CaMgZn<sub>2</sub>Al (I-4m2) (under biaxial strain of +1.5% in the (001) plane) was studied in r²SCAN+D3(BJ)-ATM, where its density of electronic states g(E) within roughly 0.2 eV on either side of the Fermi level equals 0.455 states/eV per atom and its half-trace of the in-plane stress tensor (compression negative) equals 1.173 GPa.
In experiments on FePt (P4/mmm), the ordered moment is 2.8 μB (for Fe, by neutron diffraction, on a bulk sample). L10 FePt was studied in r²SCAN+SOC, where its density of electronic states g(E) within roughly 0.2 eV on either side of the Fermi level equals 0.617 states/eV per atom, its largest local spin magnetic moment μ<sub>spin</sub> equals 3.244 μ_B and its highest atom-resolved orbital moment m<sub>L</sub> in absolute value equals 0.059 μ_B.
CdGa<sub>2</sub>Te<sub>4</sub> (R-3m) (in the MgGa<sub>2</sub>Te<sub>4</sub> lattice) was studied in r²SCAN+D3(BJ), where its density of electronic states g(E) within roughly 0.2 eV on either side of the Fermi level equals 0.098 states/eV per atom.
SrCaAuAg (Amm2) was studied in r²SCAN+SOC, where its density of electronic states g(E) within roughly 0.2 eV on either side of the Fermi level equals 0.590 states/eV per atom and its mean carrier speed at the Fermi energy equals 4.724 10⁵ m/s.
VAl (Cmcm) was studied in rSCAN, where its density of electronic states g(E) within roughly 0.2 eV on either side of the Fermi level equals 0.570 states/eV per atom and its mean carrier speed at the Fermi energy equals 3.284 10⁵ m/s.
Within HSE06+D3(BJ), NbMoS<sub>3</sub>Se (P3m1) (under uniaxial strain of +0.75% in the [11-20] direction) is found to have a density of electronic states g(E) within roughly 0.2 eV on either side of the Fermi level of 0.362 states/eV per atom, an E<sub>strained</sub> − E<sub>unstrained</sub> of 0.638 meV atom⁻¹ and a uniaxial stress (tension positive) of 1.483 GPa.
Within rVV10, Nb4C2SeSTe2 (Cm) is found to have a density of electronic states g(E) within roughly 0.2 eV on either side of the Fermi level of 0.193 states/eV per atom.
Within HSEsol, Zr<sub>2</sub>WN (P6<sub>3</sub>/mmc) is found to have a density of electronic states g(E) within roughly 0.2 eV on either side of the Fermi level of 0.542 states/eV per atom.
Within DFT-LDA, Li<sub>2</sub>CuAs (P6<sub>3</sub>/mmc) is found to have a density of electronic states g(E) within roughly 0.2 eV on either side of the Fermi level of 0.083 states/eV per atom.
Ta2W4Mo (R-3m) (+1.6% uniaxial strain along [0001], other dimensions held) was studied in DFT (PBEsol), where its density of electronic states g(E) within roughly 0.2 eV on either side of the Fermi level equals 0.387 states/eV per atom, its E<sub>strained</sub> − E<sub>unstrained</sub> equals 5.234 meV atom⁻¹ and its uniaxial stress (tension positive) equals 6.217 GPa.
Within BEEF-vdW, Cu<sub>2</sub>Ti (Cmcm) is found to have a density of electronic states g(E) within roughly 0.2 eV on either side of the Fermi level of 0.623 states/eV per atom.
B11 TiAu (P4/nmm) (+2.4% uniaxial strain along [001], other dimensions held) was studied in DFT-LDA, where its density of electronic states g(E) within roughly 0.2 eV on either side of the Fermi level equals 0.550 states/eV per atom and its mean carrier speed at the Fermi energy equals 4.166 10⁵ m/s.
Within mBEEF, AlB2-type CaSi<sub>2</sub> (P6/mmm) (at a pressure of 5 GPa) is found to have a density of electronic states g(E) within roughly 0.2 eV on either side of the Fermi level of 0.425 states/eV per atom and a mean carrier speed at the Fermi energy of 7.058 10⁵ m/s.
Within DFT (PBEsol), Nb<sub>2</sub>RuMo<sub>2</sub> (I4/mmm) is found to have a density of electronic states g(E) within roughly 0.2 eV on either side of the Fermi level of 0.804 states/eV per atom, an intraband plasma frequency ω<sub>p</sub> (isotropic average) of 5.071 eV, a basal-plane Drude plasma energy ħω_p of 5.351 eV, a free-carrier plasma energy in the c direction of 4.457 eV, a directionally averaged resistivity–mean free path product of 9.771 10⁻¹⁶ Ω m² and a resistivity–mean free path product in the basal plane of 8.803 10⁻¹⁶ Ω m².
Within DFT-LDA, Ti<sub>3</sub>Cu<sub>2</sub>Al<sub>3</sub> (P3m1) is found to have a density of electronic states g(E) within roughly 0.2 eV on either side of the Fermi level of 0.928 states/eV per atom and a largest local spin magnetic moment μ<sub>spin</sub> of 0.000 μ_B.
Pb<sub>7</sub>Si<sub>3</sub> (R3m) was studied in optB86b-vdW, where its density of electronic states g(E) within roughly 0.2 eV on either side of the Fermi level equals 0.468 states/eV per atom.
Rh<sub>2</sub>AgIn (P4/mmm) (in the Rh<sub>2</sub>ZnIn lattice) was studied in r²SCAN+SOC, where its density of electronic states g(E) within roughly 0.2 eV on either side of the Fermi level equals 0.861 states/eV per atom and its mean carrier speed at the Fermi energy equals 3.735 10⁵ m/s.
Within HSE06 hybrid DFT, Pt<sub>2</sub>CdGa (P4/mmm) is found to have a density of electronic states g(E) within roughly 0.2 eV on either side of the Fermi level of 0.213 states/eV per atom, a mean carrier speed at the Fermi energy of 9.586 10⁵ m/s, a modulus of rigidity (Hill average) of 46.50 GPa, an E<sub>VRH</sub> of 127.6 GPa, an elastic stiffness c11 of 236.3 GPa and an elastic stiffness c12 of 105.2 GPa.
ScPtLi<sub>2</sub> (P4/mmm) (at a pressure of 10 GPa) was studied in r2SCAN meta-GGA, where its density of electronic states g(E) within roughly 0.2 eV on either side of the Fermi level equals 0.505 states/eV per atom and its mean carrier speed at the Fermi energy equals 4.564 10⁵ m/s.
Within HSE06 hybrid DFT, NiAs-type TiS is found to have a density of electronic states g(E) within roughly 0.2 eV on either side of the Fermi level of 0.349 states/eV per atom and a mean carrier speed at the Fermi energy of 3.254 10⁵ m/s.
Within r2SCAN meta-GGA, V3PdN (Pm-3m) is found to have a density of electronic states g(E) within roughly 0.2 eV on either side of the Fermi level of 0.908 states/eV per atom, a modulus of rigidity (Hill average) of 97.90 GPa, an E<sub>VRH</sub> of 259.5 GPa, an elastic stiffness c11 of 392.9 GPa, an elastic stiffness c12 of 174.8 GPa and an elastic stiffness c44 of 91.11 GPa.
Within DFT (PBEsol), Ta2TiNi (P4mm) (on the lattice of Zr2TiNi) is found to have a density of electronic states g(E) within roughly 0.2 eV on either side of the Fermi level of 0.910 states/eV per atom, a mean carrier speed at the Fermi energy of 2.899 10⁵ m/s, an intraband plasma frequency ω<sub>p</sub> (isotropic average) of 3.789 eV, a basal-plane Drude plasma energy ħω_p of 4.182 eV, a free-carrier plasma energy in the c direction of 2.845 eV and a directionally averaged resistivity–mean free path product of 12.45 10⁻¹⁶ Ω m².
Ca<sub>2</sub>Os<sub>2</sub>Ge<sub>2</sub>C (C2/m) was studied in r2SCAN meta-GGA, where its density of electronic states g(E) within roughly 0.2 eV on either side of the Fermi level equals 0.327 states/eV per atom.
Pd<sub>2</sub>In<sub>3</sub> (P-3m1) (under uniaxial strain of -1% in the [11-20] direction) was studied in DFT (PBEsol), where its density of electronic states g(E) within roughly 0.2 eV on either side of the Fermi level equals 0.294 states/eV per atom, its E<sub>strained</sub> − E<sub>unstrained</sub> equals 0.532 meV atom⁻¹ and its uniaxial stress (tension positive) equals -0.966 GPa.